With WC, we obtain for zincite (OZn) a theoretical smallest direct gap of 0.905 eV. In the lab, OZn (P63mc) shows a band gap of 3.44 eV.

Calculations on CGe (No. 166) (uniaxial [0001] strain of -1.2%) with HSE06@PBE yield a theoretical smallest direct gap of 2.560 eV.

With r2SCAN meta-GGA, we obtain for GeMgN<sub>2</sub> (No. 156) (+1.5% equibiaxial strain in (0001)) a theoretical smallest direct gap of 0.402 eV. In the lab, GeMgN2 (Pna21) shows a band gap of 4.28 eV (film, optical transmittance).

Calculations on zinc-blende AsGa (-3% equibiaxial strain in (111)) with r2SCANh yield a theoretical smallest direct gap of 1.619 eV. As measured, unstrained AsGa (F-43m) has a band gap of 1.43 eV (bulk).

With HSE06@PBE, we obtain for As<sub>2</sub>SrZn<sub>2</sub> (No. 164) (cell parameters taken from SrZn<sub>2</sub>P<sub>2</sub>) a theoretical smallest direct gap of 1.480 eV.

Calculations on α-GaLiO<sub>2</sub> (No. 166) (cell parameters taken from LiRhO<sub>2</sub>) with HSE06@PBE yield a theoretical smallest direct gap of 4.696 eV. Measurements on unstrained GaLiO2 (orthorhombic, Pna21) find a band gap of 5.6 eV.

Calculations on ordered Sc<sub>0.5</sub>In<sub>0.5</sub>N (No. 123) (at 6 GPa) with SCAN yield a theoretical smallest direct gap of 1.556 eV.

Calculations on zinc-blende SZn (No. 216) with GW (G₀W₀@PBE) yield a theoretical smallest direct gap of 3.395 eV. In experiments on it, the band gap is 3.68 eV (zinc blende, direct, bulk).

Calculations on 1T-SSeSn with PBEsol+D3(BJ) yield a theoretical smallest direct gap of 1.102 eV.

Calculations on half-Heusler NiSnZr (No. 216) with PBEsol0 yield a theoretical smallest direct gap of 1.841 eV. Measurements on it find a smallest direct gap of 1.0 eV (half-Heusler, single crystal, optical reflectivity with Kramers-Kronig analysis).

With HSE06@PBE, we obtain for Al<sub>2</sub>As<sub>2</sub>InP (No. 156) a theoretical smallest direct gap of 1.704 eV.

Calculations on Na2Te (Fm-3m) with PBE0@PBE yield a theoretical smallest direct gap of 3.514 eV.

Calculations on tetragonal PtS (-1% equibiaxial strain in (001)) with HSE06 hybrid DFT yield a theoretical smallest direct gap of 1.760 eV. Experimentally, unstrained PtS (P42/mmc) has a band gap of 1.4 eV (powder, diffuse reflectance).

Calculations on rutile O<sub>2</sub>Sn (No. 136) with HSE06@PBE yield a theoretical smallest direct gap of 2.724 eV. As measured, O2Sn (P42/mnm) has a band gap of 3.59 eV (rutile, direct forbidden).

Calculations on ScAgSe2 (P-3m1) (+0.75% biaxial strain in the (0001) plane) with rev-vdW-DF2 yield a theoretical smallest direct gap of 1.188 eV.

Calculations on zinc-blende BP (at 20 GPa) with r2SCAN meta-GGA yield a theoretical smallest direct gap of 3.821 eV. Measurements on BP (F-43m) find a smallest direct gap of 4.25 eV (film, photo- and electroreflectance).